DFT results

When CdZn₃Se₂Te₂ in Cm, no. 8 is calculated with MS0 (remark: doubtful: it includes the strain energy of another functional's geometry), the formation energy from the elements is -0.53 eV per atom.

We ran PET-OMAD-S (machine-learned potential) on LaRhPdAu in Pmmm, no. 47 and found that its bulk modulus K is 122 GPa.

We ran PBEsol on cubic PTO and found that its formation energy from the elements is -2.37 eV per atom. As measured, PbTiO3 (macedonite, P4mm) has a formation enthalpy of -1198.7 kJ/mol (298.15 K).

When AlBAs₂ in P-4m2, no. 115 (-0.8% strain applied along the [001] axis) is calculated with TPSSh, the computed Eg is 1.28 eV.

When cadmium silicon phosphide chalcopyrite (+0.5% strain applied along the [100] axis) is calculated with PET-OMAD-S (machine-learned potential), the E_strained − E_unstrained is 0.144 meV per atom and the axial stress under uniaxial loading (tensile positive) is 0.405 GPa.

We ran PBEsol on LaYGa₂ in P4/mmm, no. 123 and found that its formation energy from the elements is -0.61 eV per atom.

When α-titanium in P6₃/mmc, no. 194 (+0.5% strain applied along the [11-20] axis) is calculated with HSE06 (remark: without LO-TO splitting), the ω_max(Γ) is 178 1/cm.

We ran LDA on ordered Mg₀.₈₇₅Zn₀.₁₂₅ in P-6m2, no. 187 (remark: doubtful: the k-mesh, or the interpolation on it, may be too coarse) and found that its near-Fermi-level density of states (DOS, window half-width ≈ 0.2 eV) is 0.327 states/eV per atom.

We ran PET-OMat-S (machine-learned potential) on Ta2Fe2MoNi in C2/m and found that its volume is 13.9 Å³ per atom.

When Hf₄RhCd in P4/mmm, no. 123 (at the lattice parameters of Hf₄RhIn) is calculated with PBEsol, the ρλ figure of merit for c-axis transport is 35.59 10⁻¹⁶ Ω m².

When CaZn₃SeTe₃ in R3m, no. 160 (at 6 GPa) is calculated with r2SCAN, the a-axis length is 4.219 Å, the c-axis length is 42.35 Å, the mass per unit volume is 5.325 g/cm3, the average nearest-neighbor distance is 2.537 Å, the shortest center-to-vertex distance in the Te coordination polyhedron is 2.559 Å and the d_max from Te to its first coordination shell is 2.586 Å.

We ran SevenNet-0 (machine-learned potential) on Ba₂HgSOBr₂ in Cm, no. 8 and found that its GH is 9.50 GPa, its polycrystalline Young's modulus (Hill) is 25.09 GPa, its highest Γ-point phonon frequency of the simulation cell is 478.9 1/cm, its Poisson's ratio from the Hill-averaged bulk and shear moduli is 0.320, its speed of sound (longitudinal, polycrystalline) is 2.685 km s⁻¹ and its polycrystalline transverse sound velocity is 1.382 km s⁻¹.

We ran r2SCAN on MoP2 in C2/m (at 3 GPa) and found that its computed Eg is 0.00 eV. When MoP2 (orthorhombic Cmc21) at ambient pressure is measured, the band gap is 0 eV (metallic, no gap).

We ran HSE06 on SrMgAg2Zn2 in P-3m1 and found that its lowest zone-centre optic mode frequency (negative when imaginary) is 57.21 1/cm.

We ran HSE06 on Pb₂Sn₂SeS₂Te in Pmmm, no. 47 (remark: doubtful: the cell and its end members may not have kept one structure) and found that its mixing energy relative to Pb₂Sn₂Se₃Te and Pb₂Sn₂S₃Te in the Pmmm structure is 11.51 meV per atom.

When ordered RuGa₀.₅Al₀.₅ in P4/mmm, no. 123 is calculated with SG4, the lowest zone-centre optic mode frequency (negative when imaginary) is 149.3 1/cm.

We ran PET-MAD-S 1.6+D3(BJ) (machine-learned potential) on CsRb2YI6 in R3 (remark: without LO-TO splitting) and found that its ω_max(Γ) is 148 1/cm.

When Ga₇P₄Sb₃ in R3m, no. 160 is calculated with r2SCAN, the volume is 23.8 Å³ per atom.

When Ti₄NiAg in Cmmm, no. 65 is calculated with HSE06, the Debye temperature from elastic wave velocities is 412.4 K.

We ran PBEsol on CaMg₅Bi₄ in P-3m1, no. 164 and found that its formation energy from the elements is -0.41 eV per atom.

When CaHe₂HfF₆ in Fm-3m, no. 225 is calculated with TASK (remark: doubtful), the CBM effective mass is 3.02 mₑ.

We ran PET-OMat-S (machine-learned potential) on AgCoPd₂As₂ in P-4m2, no. 115 (remark: without LO-TO splitting) and found that its ω_max(Γ) is 228 1/cm.

We ran HSE06 on aluminum monoxycarbide (Al₂CO) in R-3m, no. 166 (under biaxial strain of +3% in the (11-20) plane) and found that its computed Eg is 1.35 eV.

When NaO3 in P21 (at 20 GPa) is calculated with optB88-vdW (remark: doubtful: the cell's symmetry or starting geometry may have kept it from a lower structure), the volume is 9.3 Å³ per atom. As measured, NaO3 (Imm2) at ambient pressure has a volume of 13.33 Å³/atom (diffraction).